First-principles data

PBEsol run on SrZn2AlGe in I4mm finished: single-crystal elastic constant C33 = 124.5 GPa, single-crystal elastic constant C44 = 50.51 GPa, isotropically averaged Drude plasma energy = 4.548 eV, intraband plasma energy for polarisation parallel to the basal plane = 5.094 eV, ωp ∥ c = 3.186 eV, direction-averaged ρλ = 20.66 10⁻¹⁶ Ω m²
PBEsol run on Ag2Se2Sr in No. 139 finished: single-crystal elastic constant C33 = 106.6 GPa, single-crystal elastic constant C44 = 10.19 GPa, ν (Hill average) = 0.355, aggregate compressional wave velocity VP = 3.585 km/s, polycrystalline transverse sound velocity = 1.698 km/s, Debye temperature from elastic wave velocities = 201.3 K
PBEsol run on CuMgSr in No. 129 finished: single-crystal elastic constant C33 = 37.86 GPa, single-crystal elastic constant C44 = 17.88 GPa, isotropically averaged Drude plasma energy = 4.744 eV, intraband plasma energy for polarisation parallel to the basal plane = 5.227 eV, ωp ∥ c = 3.588 eV, direction-averaged ρλ = 13.68 10⁻¹⁶ Ω m²
r2SCAN run on zirconium trialuminide (ZrAl3) in No. 166 finished: single-crystal elastic constant C33 = 221.7 GPa, single-crystal elastic constant C44 = 77.05 GPa, highest Γ-point phonon frequency of the simulation cell = 335.4 cm-1, ν (Hill average) = 0.216, aggregate compressional wave velocity VP = 7.169 km/s, polycrystalline transverse sound velocity = 4.313 km/s; vs observed: ZrAl3 (I4/mmm): Poisson's ratio = 0.19 (single crystal)
rVV10 run on ordered GeS1.5Se0.5 in No. 164 finished: single-crystal elastic constant C33 = 34.75 GPa, single-crystal elastic constant C44 = 9.17 GPa, ν (Hill average) = 0.274
PBEsol run on rutile-type tungsten dioxide finished: single-crystal elastic constant C33 = 538.0 GPa, single-crystal elastic constant C44 = 153.9 GPa, highest Γ-point phonon frequency of the simulation cell = 744.2 cm-1, ν (Hill average) = 0.286
PBEsol run on CaIr2Ti2 in No. 139 finished: single-crystal elastic constant C33 = 220.3 GPa, single-crystal elastic constant C44 = 37.66 GPa, ν (Hill average) = 0.380, aggregate compressional wave velocity VP = 4.526 km/s, polycrystalline transverse sound velocity = 1.992 km/s, Debye temperature from elastic wave velocities = 250.9 K
PBEsol run on GaHKP in No. 156 finished: single-crystal elastic constant C33 = 41.28 GPa, single-crystal elastic constant C44 = 24.59 GPa, ν (Hill average) = 0.224, aggregate compressional wave velocity VP = 4.978 km/s, polycrystalline transverse sound velocity = 2.968 km/s, Debye temperature from elastic wave velocities = 363.4 K